crystal & space group & functional & remark & bulk/shear modulus ratio & speed of longitudinal sound waves [km s⁻¹] & transverse sound velocity [km s⁻¹] & Debye velocity [km s⁻¹] & Debye temperature TD [K] & κ_min [W/(m·K)] & measured \\
\hline
Pt4Sc4Y5 & I4/m, No. 87 & r²SCAN & metallic, and in good metals electrons carry most of the heat & 3.96 & 3.82 & 1.66 & 1.88 & 196 & 0.49 & - \\
Y4Ge5Si2 & P2/m, No. 10 & r²SCAN & metallic, and in good metals electrons carry most of the heat & 1.76 & 5.09 & 2.90 & 3.22 & 348 & 0.80 & - \\
PdTa8 & I4/mmm, No. 139 & r²SCAN & metallic, and in good metals electrons carry most of the heat & 2.71 & 4.37 & 2.17 & 2.44 & 279 & 0.72 & - \\
Ni2Y & Fd-3m, No. 227 & r²SCAN & metallic, and in good metals electrons carry most of the heat & 2.55 & 5.09 & 2.58 & 2.90 & 349 & 0.94 & Ni2Y (F-43m): Debye temperature = 295 K (polycrystal, calorimetric, Cp/T against T² below 4 K) \\